Computed values

At the r2SCAN meta-GGA level, the (11-20) surface of AlInPSb (P3m1) (4.3 Å thin film) shows an ionization potential of 5.62 eV.

According to DFT (PBEsol), the (11-20) surface of MgZnSe2 (R3m) (10.2 Å film) has an average nearest-neighbor distance of 2.442 angstrom, a film thickness measured between the outermost atomic centers of 8.674 angstrom and a minimum atomic pair distance r_min of 2.368 angstrom.

At the DFT (PBE) level, the (110) surface of anatase-type ZrO2 (I41/amd) (4.2 Å film) shows a computed band gap of 2.75 eV. Experiment gives bulk ZrO2 (P21/c) a band gap of 5.5 eV.

According to r2SCAN+rVV10, HfSiC2 (Cm) has an atomic volume of 12.8 Å³/atom.

According to PET-OMat-S (machine-learned potential), a germanium dopant on an aluminum site (Ge_Al) (5-fold site) in Al2O3 (R3m) (1 out of 14) has an energy of substitution of 5.50 eV.

According to DFT-LDA, HfZrO2STe (P21) has an electron band mass of 0.76 m0.

According to DFT (PBEsol), a (0001)-oriented film of Al (approx. thickness 12 Å, Fe instead of the outermost Al) has an E_vac − E_F of 4.87 eV.

According to PBE+D3(BJ), a neutral selenium antisite on the molybdenum site (Se_Mo) in MoWSe4 (P-6m2) (24-atom host supercell, chemical potentials taken from the elemental phases) has a defect formation energy of 5.09 eV.